DFT results

Zn3N2 in Ia-3, no spin; r2SCAN+rVV10; density 6.55 g cm⁻³; crystal binding energy relative to isolated atoms 3.00 eV per atom [lab value: Zn3N2 (cubic, Ia-3): density 6.4 g/cm³ (calculated from crystal structure)]
SrTeO₃ in P2₁/c; HSE06; volume 17.4 Å³/atom [lab value: SrTeO3 (C2): volume 17.89 Å³/atom (295 K, diffraction)]
BiCr₈Mo₇F₄₈ in R-3; r2SCAN+U; heat of formation -2.91 eV per atom
(131)-oriented Zr₃GaO surface in Cmcm; r2SCAN; specific surface energy 1.78 J/m2
Mg₅O₄(OH)₂ in R-3m; r2SCAN+rVV10; density 3.25 g cm⁻³; signed distance to the hull of all other phases (positive above) 12 meV per atom; crystal binding energy relative to isolated atoms 4.96 eV per atom
ScMo2O6 in P21/c; r2SCAN+rVV10; density 5.45 g cm⁻³; signed distance to the hull of all other phases (positive above) 22 meV per atom; crystal binding energy relative to isolated atoms 6.32 eV per atom; D(E_F) 0.30 per eV per atom
Nb₄MoSn₂Si in I4/mcm; r2SCAN; surface energy γ of the lowest-energy face in its most stable termination 0.82 J/m2; work function Φ for the most stable facet and termination 4.52 eV
ThFeAsN in P4/nmm; r2SCAN; compression modulus 90 GPa
Th₈MgC₅ in C2/m; r2SCAN; shear modulus 43 GPa; elastic modulus 107 GPa
(113)-oriented La₂Ni₃IrGe₄ surface in P4mm, no spin; r2SCAN; specific surface energy 1.31 J/m2
PtN₂ in Pa-3; r2SCAN+rVV10; compression modulus 332 GPa [lab value: bulk modulus 354 GPa (X-ray equation of state)]
HfSe₃ in P2₁/m; r2SCAN+rVV10; volume 23.6 Å³/atom
spinel Sn₃N₄; HSE06; computed E_g^dir 1.71 eV [lab value: band gap 1.55 eV (γ, spinel)]
(311)-oriented Li₃Pd surface in Fm-3m; r2SCAN (remark: perhaps lowered by a distortion); specific surface energy 0.73 J/m2
Ra₂IrO₅ in Pnma; r2SCAN+rVV10; heat of formation -2.05 eV per atom
AgCd₂ in Fm-3m; r2SCAN; heat of formation 0.05 eV per atom
Fe₅Al₄Si in C2/m; r2SCAN; volume 11.9 Å³/atom
HfZrN₂ in R-3m, interstitial selenium; r2SCAN; M_tot(host cell + one Se atom) − M_tot(host cell) 0.00 μ_B
UNi2Si3 in I4/mmm; r2SCAN; elongation of the equilibrium crystal shape 1.23; flatness of the equilibrium crystal habit 1; area-averaged γ of the equilibrium crystal shape (ECS) 1.692 J/m2; formation energy of a 5 nm nanoparticle -0.356 eV per atom; Wadell sphericity of the Wulff polyhedron 0.93
Nb₂Al₃ in I4/mmm; r2SCAN; volume 16.6 Å³/atom
Nb3Co2Si in Fd-3m; r2SCAN; magnetic moment per atom 0.40 μB/atom
NaCrSi2O6 in C2/c, (110) surface; r2SCAN+U; VBM depth below vacuum 6.20 eV
(11-20)-oriented ZnHfO₃ surface in R-3c; the study of adsorption in HSE06 (starting from r2SCAN's structures); F adsorption energy (HSE06) 0.74 eV
KClO₂ in Cmcm; HSE06; computed E_g^dir 4.73 eV